{"formula": "TaMoRhCu5", "sg": "Amm2", "case": "1/1 SL", "xc": "r2SCAN", "volume [Å³/atom]": 13}
{"formula": "LaFeGe", "sg": "P4/nmm", "xc": "PBEsol+DMFT", "largest lasting moment of a d shell in the paramagnet [μB]": 0.550, "largest instantaneous moment of a d shell [μB]": 1.862, "mass enhancement of the quasiparticles": 1.429}
{"formula": "CaMgGeSiN4", "sg": "I-4", "case": "1 + 1 superlattice", "xc": "BLYP", "hole mass (harmonic mean over directions) [m_e]": 1.400}
{"formula": "HfTiTe4", "sg": "C2/m", "xc": "vdW-DF2", "calculated band gap [eV]": 0.0}
{"formula": "TiCrAu10", "sg": "Pmma", "case": "2/2 SL", "xc": "r2SCAN", "magnetic moment [μB/atom]": 0.4}
{"formula": "Ru2NiAl", "sg": "Fm-3m", "xc": "TM", "remark": "doubtful: it includes the strain energy of another functional's geometry", "formation energy [eV/atom]": -0.2}
{"formula": "Sr3NBi", "sg": "P6_3/mmc", "xc": "r2SCAN", "formation energy [eV/atom]": -1.1}
{"formula": "SiS2", "case": "free-standing 2D crystal, 2L, parallel orientation, S eclipsing S", "xc": "PET-OMat-S+D3(BJ) (machine-learned potential)", "binding energy of the two layers [J/m²]": 0.216}
{"formula": "LaScAl2O6", "sg": "P4/mmm", "case": "1/1 SL", "xc": "r2SCAN", "density [g/cm³]": 5.472, "mean distance to the nearest neighbour [Å]": 1.984, "lattice constant a [Å]": 3.702, "lattice constant c [Å]": 7.393, "mean distance from La to its 12 nearest neighbours [Å]": 2.657, "mean distance from Sc to its 12 nearest neighbours [Å]": 2.576}
{"formula": "LaAuInGa2", "sg": "Imm2", "xc": "PBEsol", "density of states within about 0.4 eV of the Fermi level [states/eV per atom]": 0.310}
{"formula": "zinc-blende HgS", "xc": "r2SCAN", "volume [Å³/atom]": 26, "experimental value": "volume = 25.05 Å³/atom (diffraction)"}
{"formula": "Sb2SSe2", "case": "free-standing 2D crystal, 2L, parallel orientation, Se eclipsing Se", "xc": "HSE06+D3", "calculated smallest direct gap [eV]": 0.936, "binding energy of the two layers [J/m²]": 0.159}
{"formula": "CrRu3Zn2", "sg": "P4/mmm", "xc": "SCAN+rVV10", "remark": "doubtful: it includes the strain energy of another functional's geometry", "formation energy [eV/atom]": 0.1}
{"formula": "PuSn2", "sg": "P6/mmm", "xc": "PET-OMat-S (machine-learned potential)", "formation energy [eV/atom]": -0.3}
{"formula": "Ti2CrWMn2", "sg": "P4mm", "case": "1/1 SL", "xc": "r2SCAN", "formation energy [eV/atom]": 0.0}
{"formula": "SrCaAu2Bi2", "sg": "P3m1", "case": "1/1 SL", "xc": "r2SCAN", "calculated band gap [eV]": 0.0}
{"formula": "Ba2CuAgSb2", "sg": "P-6m2", "case": "1/1 SL", "xc": "SOGGA", "volume [Å³/atom]": 29}
{"formula": "ScRh2NiB", "sg": "P4/mmm", "xc": "r2SCAN", "remark": "doubtful: the average over energy may be far from the value at the Fermi level itself, and can even change the other way", "density of states within about 0.4 eV of the Fermi level [states/eV per atom]": 0.152}
{"formula": "LaYAl2O6", "sg": "P4/mmm", "case": "1/1 SL", "xc": "PBEsol", "electron effective mass [m_e]": 0.49}
{"formula": "LaSc3As2P2", "sg": "Cmm2", "case": "2/2 SL", "xc": "r2SCAN", "remark": "doubtful: differences from other cells or methods may come from unequal k-meshes, smearings or other settings", "density of states within about 0.4 eV of the Fermi level [states/eV per atom]": 0.110}
{"formula": "Sr3Pb3N2Bi2", "sg": "P-3m1", "case": "2/2 SL", "xc": "LDA", "volume [Å³/atom]": 26}
{"formula": "MnFeNi4Ga2", "sg": "P4/mmm", "xc": "HSE06", "density of states within about 0.4 eV of the Fermi level [states/eV per atom]": 0.198, "spin polarisation near the Fermi level [%]": 30.86, "largest spin moment on one atom [μB]": 3.912}
{"formula": "ZrRh", "sg": "Cmmm", "xc": "PBEsol", "lattice constant a [Å]": 6.476, "lattice constant b [Å]": 6.859, "lattice constant c [Å]": 3.102, "density [g/cm³]": 9.358, "mean distance to the nearest neighbour [Å]": 2.771, "mean distance from Rh to its 13 nearest neighbours [Å]": 2.957}
{"formula": "LaCN2Cl", "sg": "P21/m", "xc": "r2SCAN", "remark": "doubtful", "electron effective mass [m_e]": 2.21}
{"formula": "FeCo2Zn", "sg": "Fm-3m", "xc": "PBEsol", "magnetic moment [μB/atom]": 1.2}
{"formula": "A15 Ta3Sb", "xc": "HSE06", "density of states within about 0.4 eV of the Fermi level [states/eV per atom]": 0.360}
{"formula": "Ba4SeSTe2", "sg": "Pmm2", "xc": "r2SCAN0", "calculated band gap [eV]": 3.3}
{"formula": "Hf4CuZnGa2", "sg": "R-3m", "xc": "PBEsol", "density of states within about 0.4 eV of the Fermi level [states/eV per atom]": 0.633}
{"formula": "MoPt2-type VPt2", "sg": "Immm", "xc": "LDA", "density of states within about 0.4 eV of the Fermi level [states/eV per atom]": 0.695}
{"formula": "Zn2InGaP2O2", "sg": "Pm", "case": "1/1 SL", "xc": "LDA", "remark": "doubtful: it includes the strain energy of another functional's geometry", "formation energy [eV/atom]": -0.8}
{"formula": "CrCoSi", "sg": "P6_3/mmc", "xc": "LAK", "magnetic moment [μB/atom]": 1.0}
{"formula": "Ga2BiSb", "sg": "P-4m2", "case": "3/3 SL", "xc": "r2SCAN", "volume [Å³/atom]": 30}